Computed values

| formula | symmetry | system | theory | mean atomic volume [A^3/atom] | expt. |
|---|---|---|---|---|---|
| intermetallic AuSn$_2$ | Pnnm | +4.5% equibiaxial strain in (010) | PBEsol | 25 | unstrained AuSn2 (Pbca): volume = 23.72 Å³/atom (diffraction) |
| ordered Sn$_{0.25}$Si$_{0.75}$ | P$\bar{4}$m2 | 2 GPa | GFN1-xTB (tight binding) | 24 | - |
| Ge3C | P-3m1 | - | PBEsol | 17 | - |
| Li2BaSnO4 | I-42m | - | r2SCAN | 14 | - |